DFT results

When Ga3Al2N4P (R3m) (at 3 gigapascals) is calculated with r²SCAN, the lattice constant a is 3.239 Å, the lattice constant c is 40.54 Å, the density is 4.734 g/cm³, the mean distance to the nearest neighbour is 1.948 Å, the shortest distance from N to its first shell of neighbours is 1.882 Å and the longest distance from N to its first shell of neighbours is 1.975 Å.
We ran r²SCAN on CoNi2Sn8 (P-1) and found that its lattice constant a is 5.244 Å, its lattice constant b is 6.612 Å, its lattice constant c is 7.470 Å, its density is 7.820 g/cm³ and its mean distance to the nearest neighbour is 2.552 Å.
We ran PBEsol on Cu3TeS3F (R3m) and found that its lattice constant a is 7.139 Å, its lattice constant c is 9.802 Å, its density is 4.990 g/cm³ and its mean distance to the nearest neighbour is 2.228 Å.
When Y4CNS2 (P2/m) ((001) biaxial strain, ε = +0.8%) is calculated with r²SCAN, the lattice constant a is 6.404 Å, the lattice constant b is 3.702 Å, the lattice constant c is 6.605 Å, the density is 4.996 g/cm³, the mean distance to the nearest neighbour is 2.578 Å and the shortest distance from N to its first shell of neighbours is 2.513 Å.
When KAgC2N2 (R-3m) (-3% [1-100] uniaxial strain) is calculated with PBEsol, the lattice constant a is 4.099 Å, the lattice constant c is 28.01 Å, the density is 2.384 g/cm³, the mean distance to the nearest neighbour is 1.585 Å, the shortest distance from Ag to its first shell of neighbours is 2.008 Å and the longest distance from Ag to its first shell of neighbours is 2.008 Å. When unstrained KAgC2N2 (P-31c) is measured, the density is 2.36 g/cm³ (298 K).
When HfSiO4 (Cmmm) ((010) biaxial strain, ε = -1.2%) is calculated with HSE06, the lattice constant a is 6.220 Å, the lattice constant b is 6.505 Å, the lattice constant c is 2.910 Å, the density is 7.632 g/cm³, the mean distance to the nearest neighbour is 1.820 Å and the shortest distance from Hf to its first shell of neighbours is 2.005 Å. Measurements on unstrained HfSiO4 (tetragonal, I41/amd) find a density of 7 g/cm³ (298 K).
When La2Ni4CuSi3 (P-4m2) is calculated with r²SCAN, the lattice constant a is 4.116 Å, the lattice constant c is 9.489 Å, the density is 6.821 g/cm³, the mean distance to the nearest neighbour is 2.520 Å, the shortest distance from Cu to its first shell of neighbours is 2.394 Å and the longest distance from Cu to its first shell of neighbours is 2.394 Å.
We ran HSE06 on GaNbO4 (C2/m) (+0.75% [100] uniaxial strain) and found that its lattice constant a is 12.60 Å, its lattice constant b is 3.769 Å, its lattice constant c is 6.604 Å, its density is 5.049 g/cm³, its mean distance to the nearest neighbour is 1.876 Å and its shortest distance from O to its first shell of neighbours is 1.784 Å. Experimentally, GaNbO4 (C2/m) has a = 12.66, b = 3.792, c = 6.615 Å (diffraction, on the paper's own axes).
When TaNb3As2P2 (Cm) ((001) biaxial strain, ε = +1.5%) is calculated with r²SCAN, the lattice constant a is 12.25 Å, the lattice constant b is 3.443 Å, the lattice constant c is 6.723 Å, the density is 8.201 g/cm³, the mean distance to the nearest neighbour is 2.566 Å and the shortest distance from P to its first shell of neighbours is 2.532 Å.
We ran HSE06+D3 on Ge2H6O2S (Cmcm) (-0.75% [010] uniaxial strain) and found that its lattice constant a is 7.836 Å, its lattice constant b is 9.436 Å, its lattice constant c is 8.569 Å, its density is 2.258 g/cm³, its mean distance to the nearest neighbour is 1.499 Å and its shortest distance from Ge to its first shell of neighbours is 1.515 Å.
When Y2GeCl2 (R-3m) is calculated with r2SCAN+D3(BJ), the lattice constant a is 4.057 Å, the lattice constant c is 27.60 Å, the density is 4.069 g/cm³ and the mean distance to the nearest neighbour is 2.818 Å.
We ran r²SCAN on Ge2Si11C (Imm2) (at 6 gigapascals) and found that its lattice constant a is 3.688 Å, its lattice constant b is 3.692 Å, its lattice constant c is 36.70 Å, its density is 3.099 g/cm³, its mean distance to the nearest neighbour is 2.246 Å and its shortest distance from Ge to its first shell of neighbours is 2.314 Å.